Simulation summary

## Mo2 S1 Te3 (P3m1), neutral vacancy on the tellurium sublattice (site 4 of 6), 36-atom simulation cell
r²SCAN results
remark: doubtful
net spin moment of the cell: 0.112 μB
largest spin moment on one atom: 0.037 μB

## C3 Hf7 (R-3m)
MS0 results
density of states within about 0.4 eV of the Fermi level: 0.557 states/eV per atom

## RuI3 (P-31m), neutral I-on-Ru antisite, 24-atom cell, I-rich
r2SCAN+D3(BJ) results
remark: doubtful: the reference from which the result counts may be unsound
formation energy: 0.24 eV

## Mo2 Se5 Te1 V1, substitutional tungsten on the molybdenum site (next to 4 Se and 2 Te) in a sheet, 1-in-6 replacement
HSE results
theoretical widest gap near the Fermi level: 0.709 eV
theoretical gap between filled and empty levels: 0.709 eV
net spin moment of the cell: 3 μB
largest spin moment on one atom: 1.314 μB

## Pb1 S2 Sn1, (10-10)-oriented slab, slab thickness ca. 8 Å, Miller indices {211} referred to the underlying cubic lattice
N12-SX results
theoretical smallest direct gap: 0.874 eV

## cubic Y2O3 (Ia-3), Sn substituting for Y (site 1 of 2), 1 in 16
HSE03 results
theoretical widest gap near the Fermi level: 3.218 eV
theoretical gap between filled and empty levels: 0.559 eV
net spin moment of the cell: 1 μB
largest spin moment on one atom: 0.248 μB
measured: undoped Y2O3 (cubic, Ia-3): band gap = 5.6 eV

## Cu1 Nb1 Ni3 Pt1 (R3m)
GGA-PBEsol results
energy of mixing from NbPtCu4 and NbPtNi4 in the F-43m structure: -1.669 meV/atom

## Ruddlesden-Popper Ba2ZrO4 (I4/mmm), (100) surface, 10.4 Å film
r²SCAN results
ionization energy: 3.86 eV

## N1 Ni6 Pd2 (Fm-3m), (111) facet, 12.7 Å thick layer
r²SCAN results
work function: 5.18 eV

## Cu1 Ni3 O1 (Pm-3m), neutral nickel antisite on the copper site, 40-atom simulation cell
PBEsol+DMFT results
largest lasting moment of a d shell in the paramagnet: 0.748 μB
largest instantaneous moment of a d shell: 1.031 μB

## B1 Mg3 N3 (P4/mmm), (110) facet, 8.7 Å thick layer
SCAN+rVV10 results
remark: doubtful: it includes the strain energy of another functional's geometry
surface energy: 0.97 J/m²

## As4 Ca1 Cu8 (I4/m), (101) facet, 10.7 Å thick layer
HSE results
density of states within about 0.2 eV of the Fermi level: 0.299 states/eV per atom

## Al8 Mo2 W1 (C2/m), substitutional mercury on the aluminum site (next to 8 Al, 3 Mo and 1 W), 1-in-24 replacement
WC results
density of states within about 0.4 eV of the Fermi level: 0.297 states/eV per atom

## MgY5Sc4 (P4/mmm), (110) surface, 4.9 Å film
r²SCAN results
density of states within about 0.2 eV of the Fermi level: 2.410 states/eV per atom

## Ni1 Rh2 Ta1 (P4/mmm), neutral hydrogen in an interstitial position, 32-atom supercell, referenced to the pure elements
r2SCAN+rVV10 results
remark: doubtful: it includes the strain energy of another functional's geometry
formation energy: -0.11 eV

## Pd2Sn (P-62m), neutral Pd vacancy (12-fold site), 27-atom cell
r²SCAN results
density of states within about 0.4 eV of the Fermi level: 0.296 states/eV per atom

## C1 Ca1 N1 Ni1 (P4/nmm), (100) facet, 6.8 Å thick layer
r²SCAN results
mean distance to the nearest neighbour: 1.755 Å
distance between the film's outermost nuclei: 5.206 Å
shortest distance between two atoms: 1.249 Å

## Al4 Cu1 Nb1 Ru4 (Amm2), neutral aluminum antisite on the ruthenium site (next to 4 Al, 4 Nb and 6 Ru), 40-atom supercell, referenced to the pure elements
SevenNet-0 (machine-learned potential) results
formation energy: 0.10 eV

## TaPtSi (P21/m)
r2SCAN+SOC results
density of states within about 0.4 eV of the Fermi level: 0.304 states/eV per atom

## Br3 Cs1 Pb1 (Cmcm)
DFT-LDA results
volume: 34.7 Å³ per atom
measured: Br3 Cs1 Pb1 (Pnma): volume = 39.83 Å³/atom (diffraction)

## As1 Ni1 Zn1 (P4/nmm)
SevenNet-l3i5 (machine-learned potential) results
shear modulus (Hill average): 17.83 GPa
Young's modulus (Hill average): 50.37 GPa
elastic constant C11: 127.2 GPa
elastic constant C12: 68.67 GPa
elastic constant C13: 76.34 GPa
elastic constant C33: 182.2 GPa

## Au4AgCu2Sn5 (P3m1), Pt substituting for Au (site 2 of 4), 1 in 12
mBEEF results
remark: doubtful: it includes the strain energy of another functional's geometry
substitution energy: -0.78 eV

## As1 Ga1 In7 Sb7 (Cm), substitutional phosphorus on the antimony site (site 1 of 7), 1-in-21 replacement
SG4 results
remark: doubtful: it includes the strain energy of another functional's geometry
substitution energy: -0.16 eV

## Ni1 Ti2 W1 (Fm-3m), substitutional molybdenum on the titanium site, 1-in-16 replacement
GGA-PBEsol results
density of states within about 0.4 eV of the Fermi level: 0.690 states/eV per atom

## Ag4Cu3 (R-3m)
rev-vdW-DF2 results
density of states within about 0.4 eV of the Fermi level: 0.280 states/eV per atom

## As1 Cu1 Na1 Rb1 (P21/m)
HSE results
formation energy: -0.42 eV per atom

## Ag1 Gd2 Zn1 (P4/mmm)
CHGNet 0.3.0 (machine-learned potential) results
volume: 24.3 Å³ per atom

## Ca1 Mg1 O8 S2 (P-3m1)
vdW-DF3-opt1 results
remark: doubtful
hole mass (harmonic mean over directions): 2.537 m_e

## Al5 As3 Sb2 (Imm2), (010) facet, 10.4 Å thick layer
HSE results
theoretical band gap: 1.14 eV

## Hg2 Se1 Te1 (Pmn21), (110) facet, 12.0 Å thick layer
TASK results
theoretical smallest direct gap: 1.833 eV

## ZrNbNO3 (P21), (100) surface, 14.9 Å film
GGA-PBEsol results
remark: doubtful: the cell isn't fully relaxed
ionization energy: 6.98 eV

## Ge1 Mg2 O6 Sn3 (Cm)
r2SCANh results
theoretical band gap: 2.62 eV